Computed values

At the PBEsol level, NbMoGe4 (C2/m) shows an E_form of -0.31 eV per atom.

According to r2SCAN, otavite (cadmium carbonate) (under 3 GPa) has an average volume per atom of 11.3 A^3/atom. In the lab, CdCO3 (R-3c) at ambient pressure shows a volume of 11.39 Å³/atom (diffraction).

According to HSE06, Cd4SeS2Te (Cm) has a mean separation ⟨d⟩ between cadmium and its 4 closest neighbors of 2.654 Å.

According to rev-vdW-DF2, As2SSe2 (R-3m) (-1.5% (0001) biaxial strain) has an a of 3.695 Å, a c-axis length of 27.90 Å, a crystallographic density D_x of 5.132 g/cm3, a mean nearest-neighbour distance of 2.633 Å, a minimum first-shell distance around Se of 2.615 Å and a longest center-to-vertex distance in the Se coordination polyhedron of 2.615 Å.

According to PBEsol, Ir8PdPt (P4/m) has a mean density of states in a window of roughly ±0.4 eV centred on E_F of 1.060 states/eV per atom, a polycrystalline shear modulus in the Voigt-Reuss-Hill approximation of 198.9 GPa, a Hill-averaged Young's modulus of 503.0 GPa, a highest Gamma-point phonon wavenumber of the calculated cell of 211.6 1/cm, an energy relative to the composition-weighted average of Ir4Pt and Ir4Pd in their I4/m forms of -0.067 meV/atom and an isotropic Poisson ratio (VRH) of 0.264.

According to r2SCAN, Cd2Zn2S3Se (Cmm2) has a static dielectric constant ε_0 of 9.2.

At the RS-DDH level, ScCu2GaO4 (P-3m1) (+2.25% biaxial (0001) strain at constant perpendicular cell length) shows a calculated E_g (direct) of 3.309 eV.

According to PBEsol, CaHg2Cd2S5 (Imm2) (remark: doubtful) has a one-third of the trace of the high-frequency dielectric tensor of 7.253 and an orientationally averaged refractive index in the long-wavelength limit of 2.693.

At the r2SCAN level, HfZrVN2 (R3m) (constrained to the HfZrNbN2 lattice) shows a mean nearest-neighbour distance of 2.211 Å and an average distance from the V site to its 3 nearest neighbors of 2.113 Å.

At the r2SCAN level, Sr2SnSe3 (P-3m1) shows an average volume per atom of 30.0 A^3/atom.

According to LAK, L10 NiFe (P4/mmm) (+1.5% (110) biaxial strain) has an average volume per atom of 12.0 A^3/atom. Experimentally, unstrained NiFe (P4/mmm) has a volume of 11.49 Å³/atom (diffraction).

According to TASK, CuZnAlSe3 (Cm) (remark: doubtful) has a hole eff. mass (directional harmonic avg.) of 0.985 m0.

According to r2SCAN, KBrI2 (P6_3/mmc) has an average volume per atom of 58.2 A^3/atom.

According to PBEsol+DMFT, Ni3PdIn8 (Pm-3m) has a largest long-lived d-shell local moment in the paramagnetic state of 0.051 μB, a largest instantaneous d-shell magnetic moment of 0.947 μB and a ratio of the quasiparticle effective mass to the band mass of 1.109.

At the PBEsol level, Mg2LiAlSe4 (Cm) (remark: without LO-TO splitting) shows a highest Γ-point phonon frequency of 403 1/cm.

According to r2SCAN, SrCa2Cu (P4mm) has an average volume per atom of 34.4 A^3/atom.

According to PET-MAD-S 1.6 (machine-learned potential), SrMgAl4 (P6/mmm) (uniaxially strained by -1% along [11-20]) (remark: without LO-TO splitting) has a highest Γ-point phonon frequency of 325 1/cm.

According to r2SCAN, Ti3Cu4 (I4/mmm) (+2% (001) biaxial strain) has a lowest optical phonon frequency at Γ (imaginary shown as negative) of 112.7 1/cm.

At the BEEF-vdW level, InS (R3m) shows an average volume per atom of 29.2 A^3/atom. As measured, InS (Pnnm) has a volume of 23.29 Å³/atom (diffraction).

According to r2SCAN, Ni2AgZn (P4/mmm) (under 6 GPa) has a lowest optical phonon frequency at Γ (imaginary shown as negative) of 142.2 1/cm.

At the vdW-DF level, monoclinic silver carbonate shows a calculated band gap of 0.59 eV. In the lab, it shows a band gap of 2.5 eV (monoclinic).

According to r2SCAN, moncheite (platinum ditelluride) (uniaxially strained by +0.5% along [11-20]) has an average transverse strain of -0.251 %.

At the LDA level, YScInN3 (P3m1) (-1% (0001) biaxial strain) shows a strain energy of 3.386 meV/atom and a mean in-plane stress (negative in compression) of -4.469 GPa.

At the PBEsol level, RbVCl6 (F-43m) shows an E_form of -1.30 eV per atom.